Computed values

| formula | symmetry | method | result | expt. |
|---|---|---|---|---|
| titanite-type CaSi2O5 | C2/c | HSE06 | calculated smallest direct band-gap energy Eg,dir 7.18 eV; calculated density 3.64 g/cm³; E_compound − E_competing phases 89 meV atom⁻¹ | - |
| CdPbTeO6 | P312, No. 149 | HSE06 | calculated smallest direct band-gap energy Eg,dir 2.53 eV | - |
| FeBi2KO6 | P21, No. 4 | r2SCAN | calculated smallest direct band-gap energy Eg,dir 0.77 eV | - |
| HgNa4P2 | R-3m, No. 166 | PBE | calculated smallest direct band-gap energy Eg,dir 1.04 eV | - |
| TaHf2LuO8 | I-42m, No. 121 | HSE06 | calculated smallest direct band-gap energy Eg,dir 6.10 eV | - |
| VTi2Cl6 | C2/m, No. 12 | r²SCAN+U+rVV10 | calculated smallest direct band-gap energy Eg,dir 2.22 eV | - |
| B3Se2S3I | P21/m, No. 11 | HSE06 | calculated smallest direct band-gap energy Eg,dir 1.82 eV | - |
| GdNa3I6 | C2, No. 5 | r²SCAN+rVV10 | calculated smallest direct band-gap energy Eg,dir 2.69 eV | - |
| Tc3Nb3Na2Te6 | Pm, No. 6 | HSE06 | calculated smallest direct band-gap energy Eg,dir 0.79 eV; calculated band gap with SOC 0.35 eV | - |
| AgBiSn2Se4 | Cm | HSEsol | calculated smallest direct band-gap energy Eg,dir 0.49 eV; calculated density 7.09 g/cm³; E_compound − E_competing phases 28 meV atom⁻¹ | - |
| CaGa2O7B2 | Ama2, No. 40 | HSE06 | calculated smallest direct band-gap energy Eg,dir 5.84 eV; calculated density 3.17 g/cm³; E_compound − E_competing phases 18 meV atom⁻¹ | - |
| PaGdO4 | P4/mmm, No. 123 | PBE | calculated smallest direct band-gap energy Eg,dir 2.45 eV | - |
| Mo2MgBaO8 | P-3m1, No. 164 | HSE06 | calculated smallest direct band-gap energy Eg,dir 5.93 eV; calculated density 3.94 g/cm³; E_compound − E_competing phases 5 meV atom⁻¹ | - |
| monoclinic NaSbS2 | C2/c, No. 15 | HSE06 | calculated smallest direct band-gap energy Eg,dir 1.58 eV | NaSbS2 (alloy, Fm-3m): smallest direct gap = 2.0 eV (film, optical absorption) |
| GeS2 | Fdd2, No. 43 | HSEsol | calculated smallest direct band-gap energy Eg,dir 3.65 eV; calculated density 2.76 g/cm³; E_compound − E_competing phases -114 meV atom⁻¹ | density = 2.94 g/cm³ (orthorhombic, 287 K) |
| B7O9F3 | C2 | PBE | calculated smallest direct band-gap energy Eg,dir 6.53 eV | - |
| BaLa2S4 | I-42d | HSE06 | calculated smallest direct band-gap energy Eg,dir 3.05 eV | - |
| Hf3GeO8 | I-42m, No. 121 | HSE06 | calculated smallest direct band-gap energy Eg,dir 6.57 eV; calculated band gap with SOC 6.37 eV; calculated density 9.44 g/cm³; E_compound − E_competing phases 16 meV atom⁻¹ | - |
| ThLaN2Cl | P3m1, No. 156 | r²SCANh | calculated smallest direct band-gap energy Eg,dir 2.60 eV; calculated density 6.90 g/cm³; E_compound − E_competing phases -75 meV atom⁻¹ | - |